First-principles data

Crystal & Space group & Case & Theory & Remark & Result & measured \\
\hline
indium monoantimonide & #194 & - & SCAN & - & computed Eg 0.00 eV & InSb (F-43m): band gap 0.17 eV (298 K) \\
chromium disilicide & #70 & +2.25% shear strain between [010] and [100] & TASK & - & median optical excitation energy 3.011 eV & - \\
Hf₂MnIn & #123 & - & AM05 & - & density of states N(E) averaged over approximately EF ± 0.2 eV 0.392 states/eV per atom; ⟨vF⟩ 2.815 10⁵ m/s; isotropic shear modulus μ (Hill approximation) 51.98 GPa; Hill-averaged Young's modulus 137.2 GPa; elastic stiffness constant C11 247.3 GPa; elastic stiffness constant C12 79.07 GPa & - \\
wolframite-type ferrous tungstate & - & +1.5% biaxial strain in the (001) plane & PBEsol+DMFT & - & largest long-lived d-shell local moment in the paramagnetic state 3.803 μB; highest instantaneous on-site magnetic moment of the d electrons 3.834 μB & - \\
Sc5Ag4Zn & P4/mmm & - & PET-OMAD-S (machine-learned potential) & without LO-TO splitting & highest-frequency Γ mode without LO–TO splitting 214 cm⁻¹ & - \\
C₂₈H₂₂O₂S₄ & #14 & at 2 GPa & r2SCAN+rVV10 & - & CBM effective mass 1.77 m_0 & - \\
NaBSe2 & I-42d & - & EV93 & - & computed direct band gap 2.749 eV & - \\
Rb2MnBr4 & Fmmm & +2% uniaxial strain along [001] & r²SCAN & - & net spin moment 0.00 μB/atom & - \\
WTiSn2Se8 & C2/m & - & r²SCAN & - & a-axis lattice constant 13.07 Å; cell parameter along the b axis 7.821 Å; lattice parameter c 7.205 Å; density 5.925 g/cm³; average nearest-neighbor distance ⟨dNN⟩ 2.582 Å; angle between the a and c axes of the conventional cell 123.1 ° & - \\
Fe₂Pd₃Ni₃ & #6 & +0.75% biaxial strain in the (001) plane & PET-OMat-S (machine-learned potential) & - & strain energy per atom 1.349 meV atom⁻¹; direction-averaged in-plane stress σip (positive for tension) 2.202 GPa & - \\
ordered Si₀.₅Sn₀.₅ & #8 & -1.5% biaxial strain in the (001) plane & PET-OMat-S (machine-learned potential) & - & cell volume per atom 29.8 Å³ per atom & - \\
MgCo2BiO6 & R3 & - & PBEsol+DMFT & - & largest long-lived d-shell local moment in the paramagnetic state 0.468 μB; highest instantaneous on-site magnetic moment of the d electrons 1.393 μB; effective mass enhancement 1.451 & - \\
Fe₂CoGe & #123 & - & PBEsol+SOC & - & net spin moment 1.27 μB/atom & Fe2CoGe (F-43m): saturation moment per atom 1.25 μB (polycrystal, 5 K, SQUID magnetometry at 5 T) \\
MgZn5S3Te3 & P3m1 & +1.5% uniaxial strain along [11-20] & PET-OMAD-S+D3(BJ) (machine-learned potential) & - & strain energy per atom 1.065 meV atom⁻¹; axial stress under uniaxial loading (tensile positive) 0.984 GPa & - \\
CdZn3S3Te & R3m & - & LDA & - & cell volume per atom 22.3 Å³ per atom & - \\
La4SbAs2Te & P2/m & - & GGA-PBEsol & without LO-TO splitting & highest-frequency Γ mode without LO–TO splitting 164 cm⁻¹ & - \\
MoVTe4 & P-3m1 & +1% biaxial strain in the (0001) plane & rev-vdW-DF2 & - & cell volume per atom 25.5 Å³ per atom & - \\
ordered Sn₀.₂₅Ge₀.₇₅P & #166 & - & rev-vdW-DF2 & - & cell volume per atom 23.1 Å³ per atom & - \\
Na₂LiCu₃C₆ & #155 & - & r²SCAN & - & median optical excitation energy 4.351 eV & - \\
BaSr2Ag4 & Immm & - & HISS & - & computed Eg 0.00 eV & - \\
CoPt & #38 & - & PET-OMat-S (machine-learned potential) & - & B0 195 GPa & - \\
C₄H₁₆Cl₆N₂Pt & #71 & - & HSE06+D3 & - & longest center-to-vertex distance in the C coordination polyhedron 1.086 Å & - \\
ordered CdBe₂Se₁.₅Te₁.₅ & #156 & +1.6% biaxial strain in the (0001) plane & PET-OMAD-S (machine-learned potential) & - & strain energy per atom 3.766 meV atom⁻¹; direction-averaged in-plane stress σip (positive for tension) 1.599 GPa & - \\
CCl₃F₃Ge & #12 & +3% uniaxial strain along [100] & rVV10 & - & strain energy per atom 0.891 meV atom⁻¹; axial stress under uniaxial loading (tensile positive) 0.435 GPa & - \\